double perovskite Ba2NiO6W by r2SCANh => spin magnetic moment μS on the nickel atom 1.73 μ_B [measured: ordered moment 2.3 μB (perovskite, for Ni, neutron diffraction)]
D023 Al3Hf by HSE06 => a 3.976 Å, cell parameter along the c axis 17.117 Å [measured: a = 3.89 Å (TiAl3 type (DO22), high-temperature form)]
rock-salt SnTe (Fm-3m) by PBE => elastic tensor component C33 115 GPa, elastic tensor component C44 16.8 GPa, elastic tensor component C66 16.8 GPa [measured: C44 11.72 GPa (298 K)]
CuMnO2 (C2/m) by r2SCAN+D4 => a 5.595 Å, unit cell dimension b 2.871 Å, cell parameter along the c axis 5.863 Å, lattice parameter β 103.97 deg [measured: a = 5.592, b = 2.883, c = 5.892 Å (on the paper's own axes)]
YbAgGe (P-62m) by AM05 => polycrystalline shear modulus G 38.3 GPa, E (polycrystalline average) 98.7 GPa, isotropic transverse contraction ratio 0.288, elastic tensor component C11 118 GPa, elastic tensor component C12 48.1 GPa, elastic tensor component C13 64.3 GPa [measured: C11 61.8 GPa (hexagonal, single crystal, 4.2 K, zero field, ultrasonic phase comparison)]
CaNb2O6 (Pbcn), on the r2SCAN structure by LC-ωPBE => calculated bandgap 10.99 eV
zinc-blende AsIn by PBEsol => B0 56 GPa [measured: bulk modulus 61 GPa]
LaAl (Cmcm) by PBE0 => ΔHf -0.52 eV/atom